DFT results

We ran HSE06 hybrid DFT on Ag2CaSe2 [I4/mmm, no. 139] (at the lattice parameters of SrAg2Se2) and found that its calculated minimum direct band gap is 0.952 eV and its 50th-percentile optical transition energy is 4.632 eV.
When trigonal ZrLi2F6 is calculated with HSE06 hybrid DFT, the calculated minimum direct band gap is 9.093 eV.
When SrLi2O2 [I41/amd] is calculated with DSH, the calculated minimum direct band gap is 6.513 eV.
We ran HSE06 hybrid DFT on Al2NP [Pmn2_1, no. 31] and found that its calculated minimum direct band gap is 1.067 eV.
When LiAlO2 [P41212] is calculated with optB88-vdW, the calculated minimum direct band gap is 4.878 eV.
We ran HSE06 hybrid DFT on TiCu2BaTe3Se [P1, no. 1] and found that its calculated minimum direct band gap is 1.544 eV.
We ran HSE06 hybrid DFT on CaSrSi [P4_2/mmc, no. 131] and found that its calculated minimum direct band gap is 0.630 eV.
When wolframite-type WMgO4 is calculated with HSE06 hybrid DFT, the calculated minimum direct band gap is 4.882 eV. When WMgO4 (P2/c) is measured, the band gap is 4.95 eV (77 K, excitation threshold of thermally stimulated luminescence).
We ran DFT (PBEsol) on InBPSb [R3m, no. 160] (uniaxially strained by -0.5% along [0001]) and found that its calculated minimum direct band gap is 0.633 eV.
We ran HSE06 hybrid DFT on B4PAs2Sb [Pmm2, no. 25] (+1% equibiaxial strain in (100)) and found that its calculated minimum direct band gap is 1.363 eV.
We ran DFT (PBEsol) on Ga3In3Sc2N8 [P3m1, no. 156] and found that its calculated minimum direct band gap is 0.600 eV.
When Ga2Ag2TeSe3 [C2, no. 5] is calculated with TASK, the calculated minimum direct band gap is 1.400 eV.
We ran DFT-LDA on Pb3Mg2S5 [R-3m, no. 166] (uniaxially strained by +1% along [1-100]) and found that its calculated minimum direct band gap is 0.574 eV.
We ran DD-PBE0 on ZnPbRb2F6 [Fm-3m, no. 225] (at p = 2.5 GPa) and found that its calculated minimum direct band gap is 8.217 eV.
When Zn3HgMg2O6 [P3m1, no. 156] is calculated with HSE06 hybrid DFT, the calculated minimum direct band gap is 1.198 eV.
When CsIF6 [R-3, no. 148] is calculated with HSE06 hybrid DFT, the calculated minimum direct band gap is 5.308 eV.